Calculations on HP3-SiS$_{2}$ with RPA@r2SCAN yield an E$_{f}$ of -0.86 eV per atom. In the lab, SiS2 (Ibam) shows a formation enthalpy of -250 kJ/mol (298 K, thermochemical tables).

With MACE-MPA-0 (machine-learned potential), we obtain for tetragonal Fe$_{2}$MnPt$_{2}$Ni in #99 (remark: not the ground state) a K$_{0}$ of 193 GPa.

With PBEsol, we obtain for Nb6TeS in Pm-3 (1 + 1 superlattice) a calculated band gap of 0.00 eV.

Calculations on Hg2Mg4S2Te3Se in Cm with PET-OMAD-S (machine-learned potential) yield an E$_{f}$ of -0.76 eV per atom.